DFT results

* ZnPtSr (010) (Pnma, orthorhombic), 4.4 Å slab: r²SCAN mean distance to the nearest neighbour 2.653 Å, distance between the film's outermost nuclei 2.819 Å, shortest distance between two atoms 2.465 Å
* In3Ti3Sc (10-11) (P6_3/m, hexagonal), 7.8 Å slab: HSE computed band gap 0.00 eV
* V3C2 (Cmcm, orthorhombic), vanadium-site Fe (Fe_V) (4-fold site), 1 out of 18: vdW-DF-cx (remark: doubtful: it includes the strain energy of another functional's geometry) substitution energy 1.29 eV
* Cs2PdHgCl6 (I4/mmm), (100) surface, 14.8 Å film: TASK electron affinity 4.44 eV
* CuLaMg (P-62m, hexagonal): r2SCAN+SOC density of states within about 0.4 eV of the Fermi level 0.818 states/eV per atom
* VCdI4, neutral V vacancy in a sheet, 36-atom cell, from the pure elements: HSE (remark: doubtful: it includes the strain energy of another functional's geometry) formation energy 3.83 eV
* AgLiK2Rb2As2 (P-1, triclinic): WC mean electron effective mass 0.24 electron masses
* MnPt7Si2 (I4/mmm): HSE (remark: not the ground state) net magnetic moment 0.47 μB per atom
* W7Mo (Im-3m), neutral W vacancy (next to 8 W), 32-atom cell: GGA-PBEsol density of states within about 0.4 eV of the Fermi level 0.485 states/eV per atom
* Sn3HfS7Se (R3m, rhombohedral), neutral S vacancy (V_S) (site 1 of 3), 24-atom supercell, elemental reference states: mBEEF (remark: doubtful: it includes the strain energy of another functional's geometry) formation energy 1.45 eV
* SnTi2N, (11-20)-cut slab, thickness t ≈ 8 Å (ordered-cell indices), Ge substitution at the outermost Sn sites: vdW-DF-cx work function 3.26 eV
* Ca4In2O (I41/amd), (001) surface, 13.7 Å film: r²SCAN density of states within about 0.2 eV of the Fermi level 0.681 states/eV per atom
* 6H-Ta2SrBa3O9, neutral Ba vacancy (V_Ba) (6-fold site), supercell size: 30 atoms: HSE (remark: doubtful) net spin moment of the cell 2 μB
* Zr2TiN (Immm): r²SCAN lattice constant a 3.326 Å, lattice constant b 4.083 Å, lattice constant c 9.967 Å, density 5.994 g/cm³, mean distance to the nearest neighbour 2.148 Å, shortest distance between two atoms 2.042 Å
* Pd6MoMg (P4/mmm, tetragonal), Pd-site Co (Co_Pd) (next to 4 Mo and 8 Pd), 1 out of 24: r²SCAN density of states within about 0.4 eV of the Fermi level 0.578 states/eV per atom
* Nb3Ti3Zr, (001)-cut slab, thickness t ≈ 15 Å (ordered-cell indices), Hf substitution at the outermost Zr sites: HSE12s work function 3.31 eV
* Pd9MnCr2 (P4/mmm, tetragonal): GGA-PBEsol density of states within about 0.4 eV of the Fermi level 1.205 states/eV per atom, spin polarisation near the Fermi level 44.61 %, largest spin moment on one atom 3.884 μB
* Ir2Ca2O7 (I4_1/amd, tetragonal), O-site N (N_O) (next to 2 Ir), 1 out of 28: r2SCAN+D3(BJ)-ATM density of states within about 0.4 eV of the Fermi level 0.590 states/eV per atom
* Rh2WO6 (P42/mnm), V substituting for W, 1 in 4: HSE (remark: doubtful: the run may have ended in a false, metastable or unconverged electronic or spin state) substitution energy 0.94 eV
* K2SCl4Br2 (101) (I4/m, tetragonal), 22.7 Å slab: SevenNet-l3i5 (machine-learned potential) surface energy 0.02 J/m²
* Mo3Ta3S5NSe6, 2D slab, far configuration: mBEEF (remark: doubtful) work function 6.16 eV
* CuC4N6 (P4_2/mnm, tetragonal): HSE net magnetic moment 0.09 μB per atom
* tin(II) bromide (Pnma, orthorhombic), neutral Br vacancy (V_Br) (2-fold site), supercell size: 24 atoms: GW (G₀W₀@r2SCAN) computed widest gap near the Fermi level 1.428 eV, computed gap between filled and empty levels 1.269 eV [measured: undoped SnBr2 (Pnma): band gap = 3.4 eV (powder, 300 K, diffuse reflectance)]
* BaSiTe3 (P-1): GGA-PBEsol formation energy -0.70 eV per atom